ScGaN2 (R-3m)
functional: SevenNet-0 (machine-learned potential)
average volume per atom: 11 Å³/atom

ordered InSe<sub>0.25</sub>S<sub>0.75</sub> (Cm)
functional: rev-vdW-DF2
average volume per atom: 28 Å³/atom

YPt<sub>2</sub>Ge<sub>2</sub> (I4/mmm)
functional: PET-OMat-S (machine-learned potential)
average volume per atom: 19 Å³/atom

Zn<sub>3</sub>TlInSe<sub>6</sub> (R3)
functional: HSE
average volume per atom: 26 Å³/atom

SrHg4Ge3 (P4/mmm)
functional: r²SCAN
average volume per atom: 24 Å³/atom

Cu<sub>3</sub>Se<sub>2</sub> (R32)
functional: HSEsol
average volume per atom: 16 Å³/atom
lab value: Cu3Se2 (P-421m): volume = 17.54 Å³/atom (diffraction)

Y4BiSb3 (Cmmm), at 1 GPa
functional: PET-OMat-S (machine-learned potential)
average volume per atom: 30 Å³/atom

LaPd5Al4 (P4/mmm)
functional: GGA-PBEsol
average volume per atom: 16 Å³/atom